HSE06 run on AuO2H (Pmn2_1, #31) finished: calculated least direct gap = 3.76 eV, density = 7.43 g/cm³, energy above competing phases = 68 meV/atom
r2SCAN run on VMn2O4 (P-1, #2) finished: energy above competing phases = 1 meV/atom
r2SCAN run on NiCo7 (P-6m2, #187) finished: largest atomic moment = 1.93 μB, magnetisation = 1.80 T, size of the spin polarisation at Fermi level = 66 %, lead of parallel spins over the best other order = 141 meV per magnetic atom
PBEsol run on RhTcGeAs (P2_1/m, #11) finished: density = 9.69 g/cm³, states at Fermi level = 0.63 per eV per atom
r2SCAN+rVV10 run on Th2MnS5 (C2/c, #15) finished: volume = 21.8 Å³/atom
r2SCAN+rVV10 run on FeTaO4 (P2/c) finished: volume = 10.8 Å³/atom
r2SCAN run on Mn4H7 (P-43m, #215) finished: energy of formation = -0.06 eV/atom
HSE06 run on BeCsPO4 (F-43m, #216) finished: volume = 14.2 Å³/atom; vs experiment: BeCsPO4 (Pnma): volume 14.15 Å³/atom (diffraction)
r2SCAN run on CoSr3O5 (P-3, #147) finished: energy of formation = -2.45 eV/atom
r2SCAN+D4 run on SbSeI (Pnma, #62) finished: energy of formation = -0.33 eV/atom; vs experiment: formation enthalpy -77.31 kJ/mol (powder, 298 K, electromotive force)
r2SCAN+U run on MnNaF5 (C2/c, #15) finished: density = 3.07 g/cm³, energy above competing phases = 22 meV/atom
r2SCAN run on Rh5Sr (P6/mmm, #191), NSP calculation finished: density = 9.61 g/cm³, cohesive energy = 4.88 eV/atom, states at Fermi level = 1.28 per eV per atom
r2SCANh run on Al2CdGeN4 (I-4, #82) finished: calculated least direct gap = 3.16 eV, density = 5.30 g/cm³
r2SCAN run on CoSr2SbO6 (P-1, #2) finished: volume = 12.8 Å³/atom
a learned potential, which relaxed it where DFT didn't run on CdBaAs (C2/m, #12) finished: volume, as a learned potential alone relaxes it = 27.85 Å³ per atom, formation energy, as a learned potential alone relaxes it = -0.897 eV per atom, energy above rivals, as a learned potential alone relaxes it = 39 meV per atom
PBE run on PtBa2Cl2 (P-3m1, #164) finished: energy of formation = -1.77 eV/atom
PBEsol+U+V (U and V by linear response) run on CoCu2O3 (Pmmn, #59), element: Cu finished: largest moment of an atom by PBEsol+U+V = 2.57 μB
r2SCAN run on ScRh6As4 (P-6m2) finished: density = 9.54 g/cm³, energy above competing phases = 22 meV/atom, cohesive energy = 5.07 eV/atom, states at Fermi level = 0.50 per eV per atom
r2SCAN+U run on NiKCs2F6 (Fm-3m, #225) finished: volume = 18.0 Å³/atom
r2SCAN run on KCaRu4As4 (P4/mmm) finished: net moment = 0.00 μB/atom
r2SCAN+rVV10 run on TiSiAs (Pnma, #62) finished: energy of formation = -0.65 eV/atom
r2SCAN run on Mo6PbS8 Chevrel phase (remark: the magnetic order is undecided) finished: largest atomic moment = 0.12 μB, magnetisation = 0.06 T, size of the spin polarisation at Fermi level = 11 %, lead of parallel spins over the best other order = 1 meV per magnetic atom
constrained RPA (on PBEsol's bands without spin) run on diaboleite (Pb2CuO4H4Cl2) finished: ratio of the cost of moving an electron between two ions to its orbitals' spread by hopping = 5.63, ratio U/W of the frontier d bands by constrained RPA = 4.58, repulsion U in the frontier d bands by constrained RPA = 3.7 eV
r2SCAN run on Mn5S6 (C2/m) finished: density = 3.97 g/cm³, cohesive energy = 4.08 eV/atom, states at Fermi level = 0.324 per eV per atom
r2SCAN+rVV10 run on CuTlF6 (R-3, #148) finished: net moment = 0.00 μB/atom
r2SCAN+D4 run on IrTe6I3 (R-3c, #167) finished: density = 6.35 g/cm³, energy above competing phases = -24 meV/atom
r2SCAN+U run on AlMnCa2O5 (Pnma, #62) finished: calculated band gap = 0.00 eV
r2SCAN+rVV10 run on TlSbO4 (Cmmm, #65) finished: density = 8.26 g/cm³, cohesive energy = 4.01 eV/atom
r2SCAN run on TiRhP (F-43m) finished: density = 6.44 g/cm³, energy above competing phases = 147 meV/atom, cohesive energy = 5.60 eV/atom
r2SCAN+rVV10 run on Tl2HfS3 (P21/m) finished: energy of formation = -1.17 eV/atom
r2SCAN run on Nb2Be3Al (R-3m) finished: net moment = 0.00 μB/atom
r2SCAN run on RuScBa2O6 (Fm-3m, #225) finished: energy of formation = -2.77 eV/atom